First-principles data

Calculations on a neutral indium monovacancy (V_{In}) (site 1 of 2) in InGa2N3 (indium gallium nitride) (P3m1) (36-atom simulation cell) with r²SCAN yield a M_tot per cell of 2.93 μB and a highest spin moment of any atom of 0.326 μB.

Calculations on a 2D form of boron nitride with LDA yield a conduction band minimum below the vacuum level of 1.7 eV.

With PBE, we obtain for a (100)-oriented surface of RuNiGe2 (ruthenium nickel germanide) (P21) (14.3 Å thin film) a surface energy γ of 1.4 J m-2.

Calculations on a zirconium-on-hafnium substitution (Zr_{Hf}) in HfNbC2 (hafnium niobium carbide) (P4/mmm) (1/8 substitution) with PET-OMAD-S (machine-learned potential) yield a ΔE_sub of 0.2 eV.

With LDA, we obtain for ordered SnSe0.625S0.375 (Cm) an effective mass of electrons of 0.20 mₑ.

With PBE+D4, we obtain for a neutral Se-on-Sb antisite (site 1 of 5) in BiSb5Se3Te6 (P1) (30-atom cell, from the pure elements) (remark: doubtful: it includes the strain energy of another functional's geometry) a formation enthalpy of 1.0 eV.

Calculations on a 2D form of ordered InSe0.5S0.5 (P-3m1) (3L) with PBE+D3(BJ) yield a cleaving energy of 0.3 J m-2.

Calculations on a (11-20)-oriented surface of In3P2Sb (P3m1) (6.6 Å thin film) with PBE yield an ionisation energy of 5.0 eV.

With LDA, we obtain for CuCrSe2 (R3m) a cell volume per atom of 18 Å^3/atom. In experiments on it, the volume is 18.89 Å³/atom (diffraction).

Calculations on a (111)-oriented surface of trinickel silicide (Pm-3m) (8.1 Å thin film) with PET-MAD-S 1.6 (machine-learned potential) yield a surface energy γ of 2.1 J m-2.

Calculations on a (100)-oriented surface of MoPt2-type VNi2 (6.3 Å thin film) with PBEsol yield a work function φ of 4.5 eV.

With PBE, we obtain for a (100)-oriented surface of CoFe intermetallic (Cmmm) (9.7 Å thin film) a work function φ of 3.4 eV.